Computed values

formula & symmetry & system & method & result \\
\hline
ZnAlSbTe & Pmn21 & - & r2SCAN meta-GGA & volume 29.0 Å³ per atom \\
La2Pd5Zn5 & Pmmm & - & r2SCAN meta-GGA & calculated band gap 0.00 eV \\
tantalum nickel boride (Ta$_4$NiB) & P4/mcc, tetragonal & (2 0 1) slab, no spin & r2SCAN meta-GGA & surface energy 3.17 J/m² \\
neodymium copper sulfide (NdCuS$_2$) & P2$_1$/c, monoclinic & - & HSE06 hybrid DFT & density 5.65 g/cm³; energy above competing phases -30 meV/atom \\
V$_6$IrAl intermetallic & Pm$\bar{3}$, cubic & - & r2SCAN, from the Fermi surface & mean plasma frequency 3.00 eV \\
Mg4NiRh & P6222 & (10-11) surface, no spin & r2SCAN+rVV10 & work function 3.69 eV \\
titanium niobium germanide (Ti$_2$NbGe$_2$) & P4/mbm, tetragonal & - & r2SCAN meta-GGA & shear modulus 93 GPa; Young's modulus 232 GPa \\
Ga$_2$GeSe & I$\bar{4}$2d, tetragonal & - & rev-vdW-DF2 & calculated least direct gap 0.08 eV \\
ZrSi$_2$O$_6$ & C2/c, monoclinic & - & r2SCAN meta-GGA & density 3.50 g/cm³; energy above competing phases 58 meV/atom; cohesive energy 6.79 eV/atom \\
GeSb$_2$Se$_4$ & R$\bar{3}$m, rhombohedral & (0001) slab & r2SCAN+rVV10 & ionization energy 5.45 eV \\
vanadium antimonide (V$_2$Sb) & I4/mmm, tetragonal & (0 0 1) slab & r2SCAN meta-GGA & work function 4.20 eV \\
MgCd3O4 & P-43m & - & HSE06 hybrid DFT & formation energy -1.41 eV per atom \\
Gd2S3-type Y$_2$O$_3$ & - & - & the study of doping limits (r2SCAN, against HSE06's band edges) & n-type doping limit below the conduction-band bottom -0.76 eV; p-type doping limit above the valence-band top 0.96 eV \\
PbZnSiO4 & Pna21 & - & a hybrid's calculation of manganese's light (HSE06 ΔSCF on r2SCAN+U's structure, scaled to measurement) & energy of Mn²⁺'s emission 1.651 eV \\
titanium aluminum silicide (TiAlSi) & Cmcm, orthorhombic & - & r2SCAN with the RPA's correction & mean energy of a set of vacancies with the RPA's correction 1.56 eV \\
Ti3Co4Ga & R-3m & - & r2SCAN meta-GGA & spin polarisation of the current, negative for the minority spin 100 %; lowest plasma frequency of any direction 2.29 eV; highest plasma frequency of any direction 2.57 eV; resistivity times mean free path 29.0 10⁻¹⁶ Ω m²; resistivity times mean free path, along the best axis 25.2 10⁻¹⁶ Ω m²; resistivity times mean free path, along the worst axis 31.4 10⁻¹⁶ Ω m² \\